DFT results

With GFN1-xTB (tight binding), we obtain for VTiCN (P4/mmm) a K_0 of 236 GPa.
Calculations on Pb2ZrNbO6 (P4/mmm, no. 123) ((001) biaxial strain, ε = +2%) with r²SCAN yield a strain perpendicular to the (001) plane of -1.239 %.
With LDA, we obtain for TaN (P63/mmc, no. 194) (remark: doubtful: it includes the strain energy of another functional's geometry) a formation enthalpy of -1.60 eV/atom. As measured, TaN (phase not stated) has a formation enthalpy of -252.3 kJ/mol (298 K).
Calculations on Cd2Zn2Se2TeS (P3m1, no. 156) with GGA-PBEsol yield a cell volume per atom of 25.7 Å3/atom.
Calculations on Ru3Pt (Imm2) (+2.25% biaxial strain in the (001) plane) with r²SCAN yield a cell parameter a of 2.790 Å, a cell length b of 8.864 Å, a lattice constant c of 4.652 Å, a volumetric mass density of 14.38 g/cm3, an average nearest-neighbor distance ⟨d_NN⟩ of 2.695 Å and a shortest Ru nearest-neighbour distance of 2.694 Å.
With PBE+D3(BJ), we obtain for K2Au4CdS4 (Ibam, no. 72) ((010) biaxial strain, ε = +1.5%) a calculated energy band gap of 1.99 eV. In the lab, unstrained K2Au4CdS4 (orthorhombic) shows a band gap of 2.79 eV.
With GFN1-xTB (tight binding), we obtain for zinc-blende GaP (under +3% shear between [110] and [001]) (remark: without LO-TO splitting) a maximum zone-center phonon frequency (no LO-TO splitting) of 310 1/cm. In experiments on unstrained GaP (zincblende, F-43m), the highest zone-centre phonon is 365 cm⁻¹ (quoted experimental phonon frequency).
With GGA-PBE, we obtain for W2Cu (Fm-3m, no. 225) (in the W2Ni lattice) an average DOS within approximately ±0.2 eV of the Fermi level of 0.857 states/eV per atom and a mean Fermi velocity ⟨v_F⟩ of 4.550 10⁵ m/s.